{"formula": "PbSn", "sg": "Pmma", "xc": "PBE+SOC", "average DOS within approximately ±0.2 eV of the Fermi level [states/eV per atom]": 0.139}
{"formula": "O7 Sc2 Ti2", "sg": "C2/m", "xc": "MS2", "calculated E_gap [eV]": 4.1}
{"formula": "ordered In0.75Ga0.25P", "sg": "R3m", "case": "neutral antisite In on the P sublattice (In_P) (site 2 of 4), 32-atom simulation cell", "xc": "PBEsol", "remark": "doubtful", "total magnetic moment per cell [μ_B]": 0.214, "highest spin magnetic moment among all atomic sites [μ_B]": 0.029}
{"formula": "S3 Sc2", "sg": "Fddd", "xc": "HSEsol", "calculated largest gap near EF [eV]": 1.768, "calculated energy of the lowest unoccupied state relative to the highest occupied state [eV]": 1.768, "lab value": "band gap 2.8 eV"}
{"formula": "Ir", "sg": "Cmcm", "xc": "PBE", "unit-cell edge length a [angstrom]": 2.747, "lattice parameter b [angstrom]": 4.763, "lattice parameter c [angstrom]": 4.458, "mass per unit volume [g cm⁻³]": 21.89, "average nearest-neighbor distance [angstrom]": 2.735, "average distance d_avg from Ir to the 12 nearest atoms [angstrom]": 2.742, "lab value": "Ir (fcc, Fm-3m): density 22.5 g/cm³ (293 K)"}
{"formula": "Al4 O8 Sn1", "sg": "C2/m", "case": "neutral Al vacancy (V_Al) (4-fold site), 26-atom simulation cell", "xc": "PBE+D3(BJ)", "total magnetic moment per cell [μ_B]": 3, "highest spin magnetic moment among all atomic sites [μ_B]": 0.610}
{"formula": "sphalerite-type CdTe (110) surface", "case": "d_slab = 7.0 Å", "xc": "LAK", "remark": "doubtful: it includes the strain energy of another functional's geometry", "specific surface energy [J/m^2]": 0.3}
{"formula": "Ba1 Sn1 (001) surface", "sg": "Cmcm", "case": "d_slab = 4.7 Å", "xc": "PBE", "specific surface energy [J/m^2]": 0.5}
{"formula": "ordered In0.5Al0.5P", "sg": "P3m1", "xc": "PBEsol", "calculated E_gap [eV]": 1.4, "lab value": "In0.5Al0.5P (zincblende random alloy, F-43m): smallest direct gap 2.6 eV (film, low-temperature optical absorption)"}
{"formula": "MgZn2O3", "sg": "P3m1", "case": "Cu substituting for Zn (site 1 of 4), 1 in 12", "xc": "PBEsol", "total magnetic moment per cell [μ_B]": 1, "highest spin magnetic moment among all atomic sites [μ_B]": 0.563}
{"formula": "tetragonal TlInTe2", "sg": "I4/mcm", "xc": "MACE-MPA-0 (machine-learned potential)", "average volume per atom [A^3/atom]": 35, "lab value": "volume 32.38 Å³/atom (diffraction)"}
{"formula": "Al1 Sb1 (110) surface", "sg": "F-43m", "case": "d_slab = 8.7 Å", "xc": "PBE", "electron affinity (EA) [eV]": 4.0, "lab value": "electron affinity 3.65 eV (single crystal, (110) face, photoelectric threshold minus gap)"}
{"formula": "Sn6Ge3Si5", "sg": "P1", "case": "neutral Si vacancy (next to 1 Ge and 3 Si), 28-atom cell, from the pure elements", "xc": "r2SCAN", "E_form [eV]": 2.1}
{"formula": "zinc-blende SnC", "sg": "F-43m", "case": "(110) surface, 7.1 Å film, hydrogen-capped", "xc": "WC", "ionization energy [eV]": 4.5}
{"formula": "ordered TaAs0.75P0.25", "sg": "C2", "case": "substitutional Si impurity at the As site (Si_As) (site 2 of 2), site fraction 1/12", "xc": "r2SCAN", "remark": "doubtful", "energy of substitution [eV]": 0.9}
{"formula": "PdSe2", "sg": "Pa-3", "case": "(001) surface, 9.5 Å film", "xc": "r2SCAN", "remark": "doubtful", "average DOS within approximately ±0.2 eV of the Fermi level [states/eV per atom]": 0.379}
{"formula": "PbBr2", "sg": "Pnma", "case": "sheet, 2 layers", "xc": "HSE06@PBE", "ionization energy [eV]": 7.5}
{"formula": "wurtzite BN (11-20) surface", "case": "d_slab = 10.2 Å", "xc": "r2SCAN", "calculated smallest direct gap [eV]": 4.902, "lab value": "BN (hexagonal layered, P63/mmc): smallest direct gap 6.36 eV (film, 300 K, photocurrent excitation spectroscopy)"}
{"formula": "Cs4 S4 Sn1", "sg": "P-43m", "case": "substitutional Cl impurity at the S site (Cl_S), site fraction 1/16", "xc": "WC", "total magnetic moment per cell [μ_B]": 1, "highest spin magnetic moment among all atomic sites [μ_B]": 0.310}
{"formula": "BaCoO2", "sg": "P3121", "xc": "LDA", "ΔHf [eV per atom]": -1.9}
{"formula": "TiMoC", "sg": "P3m1", "case": "(11-20) surface, 4.5 Å film", "xc": "PBE", "average DOS within approximately ±0.2 eV of the Fermi level [states/eV per atom]": 0.816}
{"formula": "sudburyite (PdSb)", "xc": "PBEsol", "unit-cell edge length a [angstrom]": 4.086, "lattice parameter c [angstrom]": 5.571, "lab value": "a = 4.083, c = 5.602 Å (sudburyite)"}
{"formula": "antifluorite Rb2Se (110) surface", "case": "d_slab = 17.2 Å", "xc": "r2SCAN", "calculated E_gap [eV]": 2.0}
{"formula": "Ba2 O9 Sr1 Ti3", "sg": "P-3m1", "xc": "LAK", "harmonic average of the effective mass of holes over crystal directions [m_0]": 1.216}
{"formula": "Cr1 Pt1 Te4", "sg": "P-3m1", "xc": "PET-OMat-S (machine-learned potential)", "lowest ω_opt(Γ) (< 0 if imaginary) [cm^-1]": 27.44}
{"formula": "SnGeO4", "sg": "Pnc2", "case": "neutral Ge-on-Sn antisite, 24-atom cell", "xc": "PBEsol", "mean radial displacement of the defect's first coordination shell (positive outward) [angstrom]": -0.106, "maximum host-atom displacement [angstrom]": 0.147}
{"formula": "fluorite-type CoSi2 (111) surface", "case": "d_slab = 12.3 Å", "xc": "LDA", "average DOS within approximately ±0.2 eV of the Fermi level [states/eV per atom]": 0.520}
{"formula": "Bi1 Ga4 Sb3", "sg": "Pmm2", "xc": "r2SCAN", "average volume per atom [A^3/atom]": 30}
{"formula": "beta-GaSe", "sg": "P6_3/mmc", "case": "two-dimensional crystal, 4 layers thick", "xc": "HSE06", "calculated smallest direct gap [eV]": 1.998, "lab value": "bulk GaSe (P63/mmc): smallest direct gap 1.97 eV (powder, diffuse reflectance)"}
{"formula": "diamond cubic Si", "sg": "Fd-3m", "case": "(001) surface, 9.5 Å film, hydrogen-capped", "xc": "HSE06@PBE", "ionization energy [eV]": 5.5}
{"formula": "Bi1 Sb3 Se2 Te4 (010) surface", "sg": "Cm", "case": "d_slab = 6.3 Å", "xc": "LDA", "electron affinity (EA) [eV]": 4.5}
{"formula": "FeSi-type RuSi", "sg": "P213", "case": "neutral Ru vacancy, 32-atom cell, Si-rich", "xc": "SevenNet-0 (machine-learned potential)", "E_form [eV]": -0.2}